Computed values

HSE06 run on bismuth orthosilicate (Bi4Si3O12) [I-43d], substitutional rhenium on the bismuth site, 1 out of 8 finished: unit cell dimension a = 10.24 Å, mean distance between the dopant and its 3 nearest neighbours = 1.990 Å, volumetric strain based on volume per atom = -3.362 %
r2SCAN run on ilmenite-type zinc metagermanate [R-3], substitutional lead on the zinc site, 1 out of 8 finished: unit cell dimension a = 5.019 Å, c = 14.20 Å, mean distance between the dopant and its 3 nearest neighbours = 2.273 Å, volumetric strain based on volume per atom = 4.677 %
r2SCAN run on In4Ga3Sb7 [I-4m2], substitutional aluminum on the gallium site (site 2 of 2), 1 out of 6 finished: unit cell dimension a = 4.505 Å, c = 44.79 Å, mean distance between the dopant and its 4 nearest neighbours = 2.706 Å, volumetric strain based on volume per atom = 0.134 %
HSE06 run on Na2MgAlF7 [Imma], substitutional oxygen on the fluorine site (next to 1 Al), 1 out of 28 finished: unit cell dimension a = 7.078 Å, lattice constant b = 10.04 Å, c = 7.370 Å, average distance from the dopant site to its nearest neighbor = 1.880 Å, volumetric strain based on volume per atom = 0.617 %
r2SCAN run on BaIr2GaSn [P4/nmm] finished: unit cell dimension a = 4.478 Å, c = 10.84 Å, crystal density = 10.85 g/cm^3, average nearest-neighbor distance ⟨dNN⟩ = 2.772 Å, minimum distance between any two atoms = 2.557 Å
r2SCAN+D3(BJ) run on 4Hb-TaS2 [P63/mmc], Te substituting for Ta (site 1 of 2), 25% Te finished: unit cell dimension a = 3.417 Å, c = 23.99 Å, mean distance between the dopant and its 6 nearest neighbours = 2.604 Å, volumetric strain based on volume per atom = 5.544 %
PBEsol run on calcium pyrotantalate (Ca2Ta2O7) [Fd-3m], substitutional cobalt on the calcium site, 1 out of 8 finished: unit cell dimension a = 10.38 Å, mean distance between the dopant and its 2 nearest neighbours = 1.885 Å, volumetric strain based on volume per atom = -0.723 %
r2SCAN run on AuCoS2 [P6_3/mmc], substitutional lead on the cobalt site, 1 out of 8 finished: unit cell dimension a = 3.443 Å, c = 13.93 Å, mean distance between the dopant and its 6 nearest neighbours = 2.560 Å, volumetric strain based on volume per atom = 6.141 %
r2SCAN+D3(BJ) run on Hf3TiSe4Te4 [P3m1], substitutional scandium on the hafnium site (next to 3 Se and 3 Te), 1 out of 9 finished: unit cell dimension a = 3.801 Å, c = 25.91 Å, mean distance between the dopant and its 6 nearest neighbours = 2.787 Å, volumetric strain based on volume per atom = -0.126 %
r2SCAN run on ZnN2O6 [Pa-3], substitutional arsenic on the nitrogen site, 1 out of 8 finished: unit cell dimension a = 7.585 Å, mean distance between the dopant and its 3 nearest neighbours = 1.641 Å, volumetric strain based on volume per atom = 3.743 %
r2SCAN+D3(BJ) run on tungstenite (tungsten disulfide) [P6_3/mmc] finished: unit cell dimension a = 3.169 Å, c = 12.39 Å; vs expt.: a = 3.155, c = 12.35 Å (hexagonal)
r2SCAN run on LaAuCuGa2 [Cmme], Zn substituting for Au, 1 in 6 finished: unit cell dimension a = 6.148 Å, lattice constant b = 6.173 Å, c = 10.21 Å, mean distance between the dopant and its 4 nearest neighbours = 2.616 Å, volumetric strain based on volume per atom = -0.584 %
r2SCAN run on CdZn3Se4 [P-4m2], substitutional sulfur on the selenium site (next to 4 Zn), 1 out of 16 finished: unit cell dimension a = 4.060 Å, c = 11.61 Å, mean distance between the dopant and its 4 nearest neighbours = 2.372 Å, volumetric strain based on volume per atom = -0.907 %
HSE06 run on Cd3S2Se [Fdd2] finished: unit cell dimension a = 8.445 Å, lattice constant b = 25.34 Å, c = 11.94 Å, crystal density = 4.997 g/cm^3, average nearest-neighbor distance ⟨dNN⟩ = 2.566 Å, minimum distance between any two atoms = 2.546 Å
r2SCAN run on Nb2PtSi2 [C2/m], substitutional gold on the platinum site, 1 out of 6 finished: unit cell dimension a = 10.18 Å, lattice constant b = 3.754 Å, c = 9.328 Å, mean distance between the dopant and its 4 nearest neighbours = 2.455 Å, volumetric strain based on volume per atom = 0.446 %
r2SCAN run on NbPtSi [Pnma], Co substituting for Pt, 12.5% Co finished: unit cell dimension a = 6.442 Å, lattice constant b = 3.790 Å, c = 7.341 Å, mean distance between the dopant and its 4 nearest neighbours = 2.342 Å, volumetric strain based on volume per atom = -1.655 %
r2SCAN run on TaPt2Pd [Pmmn], substitutional zirconium on the tantalum site, 1 out of 8 finished: unit cell dimension a = 4.577 Å, lattice constant b = 5.564 Å, c = 4.880 Å, mean distance between the dopant and its 12 nearest neighbours = 2.827 Å, volumetric strain based on volume per atom = 0.670 %
r2SCAN run on ST12 germanium, substitutional cobalt (site 1 of 2), 1 out of 48 finished: unit cell dimension a = 5.934 Å, c = 7.090 Å, mean distance between the dopant and its 4 nearest neighbours = 2.333 Å, volumetric strain based on volume per atom = -0.847 %
r2SCAN run on nickel antimony sulfide (NiSbS) [P2_13] finished: unit cell dimension a = 5.930 Å; vs expt.: a = 5.922 Å (cubic, same type as NiAsS)
r2SCAN run on B6P5As [Cm], Se substituting for P (site 2 of 5), 1 in 10 finished: unit cell dimension a = 16.85 Å, lattice constant b = 3.254 Å, c = 5.649 Å, mean distance between the dopant and its 4 nearest neighbours = 2.097 Å, volumetric strain based on volume per atom = 1.579 %
r2SCAN run on TaIr [Pmma] finished: unit cell dimension a = 13.78 Å, lattice constant b = 2.862 Å, c = 4.825 Å; vs expt.: a = 13.661, b = 2.83, c = 4.803 Å (diffraction, on the paper's own axes)
HSE06 run on Ba2SrWO6 [C2/m], substitutional selenium on the oxygen site (5-fold site), 1 out of 24 finished: unit cell dimension a = 10.55 Å, lattice constant b = 6.021 Å, c = 6.145 Å, average distance from the dopant site to its nearest neighbor = 2.597 Å, volumetric strain based on volume per atom = 4.407 %
PBEsol run on ScNi2Sb [Fm-3m], substitutional silicon on the antimony site, 1 out of 8 finished: unit cell dimension a = 6.139 Å, mean distance between the dopant and its 8 nearest neighbours = 2.452 Å, volumetric strain based on volume per atom = -1.529 %
r2SCAN run on MgCu3Ga2 [P6_3/mmc], substitutional tin on the magnesium site, 1 out of 6 finished: unit cell dimension a = 4.114 Å, c = 11.82 Å, mean distance between the dopant and its 14 nearest neighbours = 2.953 Å, volumetric strain based on volume per atom = 2.055 %